DFT results

PBE predicts that the (100) surface of ZrO<sub>2</sub> (zirconium oxide) [Pca2<sub>1</sub>, no. 29] (5.3 Å thick film) (remark: doubtful: the cells may differ in a second way, such as a distortion that only some of them made, so their differences needn't come from the stated change) has an electron affinity of 3.5 eV. In the lab, ZrO2 (phase not stated) shows an electron affinity of 2.4 eV.

PBEsol gives the (001) SnGe<sub>2</sub>O<sub>6</sub> surface [C2/c, no. 15] (5.3 Å thick film) an electron affinity of 5.8 eV.

PBEsol+D3(BJ) gives the (11-20) Ga<sub>2</sub>NP surface [P3m1, no. 156] (3.5 Å thick film) an electron affinity of 3.2 eV.

PBEsol+D3(BJ) gives an isolated sheet of Sb<sub>4</sub>Se<sub>3</sub>Te<sub>3</sub> (remark: doubtful) an electron affinity of 4.1 eV.

PBE gives the (001) Li<sub>4</sub>NF surface [I4<sub>1</sub>/a, no. 88] (9.8 Å thick film) an electron affinity of 1.5 eV.

PBE0@PBE gives the (110) surface of ZnO [F-43m] (4.9 Å film) an electron affinity of 3.9 eV. Experiment gives ZnO (P63mc) an electron affinity of 4.2 eV.

r2SCAN+rVV10 predicts that a sheet of GeSb2SeTe3 [R3m] (1 layer) (remark: doubtful) has an electron affinity of 4.1 eV.

PBEsol gives the (11-20) LiCrPBr surface [P3m1, no. 156] (7.0 Å thick film) an electron affinity of 4.5 eV.

LDA gives an isolated sheet of InS (indium(II) sulfide) [P6<sub>3</sub>/mmc, no. 194] (N = 3 layers) an electron affinity of 5.1 eV.

HSE06@PBE predicts that an isolated sheet of HfO<sub>2</sub> (hafnium dioxide) [P-3m1, no. 164] (N = 3 layers) has an electron affinity of 2.6 eV. When HfO2 (phase not stated) is measured, the electron affinity is 2.5 eV.

PBEsol predicts that the (11-20) In<sub>2</sub>GaP<sub>2</sub>As surface [P3m1, no. 156] (4.1 Å thick film) has an electron affinity of 3.7 eV.

PBEsol predicts that the (100) Ga<sub>2</sub>AlP<sub>3</sub> surface [Imm2, no. 44] (5.8 Å thick film) has an electron affinity of 5.2 eV.

r2SCAN predicts that the (010) surface of SrSnS2 [P21/c] (5.8 Å film) has an electron affinity of 1.9 eV.

HSE06@PBE gives the (110) cubic tripotassium antimonide surface (11.9 Å thick film) an electron affinity of 2.1 eV. Measurements on K3Sb (cubic, Fm-3m) find an electron affinity of 0.9 eV (p-type).

LDA predicts that an isolated sheet of alpha-germanium monoselenide (N = 4 layers) has an electron affinity of 4.0 eV. In experiments on GeSe (Pnma), the electron affinity is 4.27 eV (ionisation energy less the band gap).

PBE predicts that the (001) orthorhombic strontium zirconium oxide surface [Pnma, no. 62] (11.5 Å thick film) has an electron affinity of 1.7 eV.

PBEsol gives the (111) surface of C [Fd-3m] (10.3 Å film, hydrogen-capped) an electron affinity of 0.8 eV.

PBE predicts that the (10-10) surface of 4H-SiC [P63mc] (8.0 Å film, hydrogen-capped) has an electron affinity of 2.3 eV.

PBE gives the (010) surface of AgTlSe [Pnma] (7.0 Å film) an electron affinity of 3.6 eV.

HSE06 predicts that the (001) surface of In2PAs [P213] (11.1 Å film) has an electron affinity of 4.2 eV.

LDA predicts that the (110) chalcopyrite magnesium silicon arsenide surface [I-42d, no. 122] (10.5 Å thick film) has an electron affinity of 4.5 eV.

PBEsol gives the (11-20) rosiaite-type calcium metaantimonate surface (7.9 Å thick film) an electron affinity of 5.5 eV.

PBEsol gives the (010) GeSi<sub>2</sub>N<sub>4</sub> surface [P2<sub>1</sub>/m, no. 11] (7.4 Å thick film) an electron affinity of 4.8 eV.

PBE predicts that the (11-20) MgHgZn<sub>2</sub>O<sub>4</sub> surface [P3m1, no. 156] (6.7 Å thick film) has an electron affinity of 4.7 eV.

LDA gives an isolated sheet of Al<sub>5</sub>GaTe<sub>2</sub>Se<sub>4</sub> (remark: doubtful) an electron affinity of 4.1 eV.

HSE03 predicts that an isolated sheet of W<sub>2</sub>S<sub>3</sub>Se [Pmn2<sub>1</sub>, no. 31] (N = 2 layers) (remark: doubtful) has an electron affinity of 3.4 eV.

PBE0@PBE gives the (11-20) CdZnS<sub>2</sub> surface [P3m1, no. 156] (3.9 Å thick film) an electron affinity of 2.9 eV.

HSE06 gives the (010) Nb<sub>2</sub>S<sub>5</sub> surface [Pmmn, no. 59] (7.5 Å thick film) (remark: doubtful: the step to a band edge, which was taken from another method's bands, may not hold here) an electron affinity of 5.5 eV.

HSEsol gives an isolated sheet of SnBiSbTe<sub>4</sub> (remark: doubtful) an electron affinity of 4.3 eV.

WC gives the (11-20) HgZrS<sub>3</sub> surface [R-3c, no. 167] (9.9 Å thick film) an electron affinity of 5.0 eV.

PBEsol predicts that the (100) SnSiO<sub>4</sub> surface [Pmn2<sub>1</sub>, no. 31] (7.4 Å thick film) has an electron affinity of 5.9 eV.

HSE06+D4 gives the (11-20) surface of Ga2AsSb [P3m1] (6.3 Å film) an electron affinity of 4.3 eV.